Crystal & Symmetry & Theory & V/N [Å³/atom] & measured \\
\hline
SrHfF$_{6}$ & Cmme & r²SCAN & 13.6 & SrHfF6 (P21/c): volume = 15.94 Å³/atom (293 K, diffraction) \\
AgBTe2 & I-42d & r2SCAN+rVV10 & 23.9 & - \\
CaIn$_{2}$Te$_{4}$ & I$\bar{4}$2m & r2SCAN+rVV10 & 38.7 & - \\
KGa$_{2}$I$_{3}$Br$_{4}$ & P1 & r2SCAN+rVV10 & 36.4 & - \\
TiSeCl & Pmmn & rev-vdW-DF2 & 21.1 & - \\
NbSF3 & Imm2 & r2SCAN+D4 & 20.3 & - \\
Hg$_{3}$SO$_{4}$ & C2 & r2SCAN+rVV10 & 17.6 & - \\
KCu$_{2}$Te$_{2}$ & I4/mmm & r²SCAN & 25.8 & - \\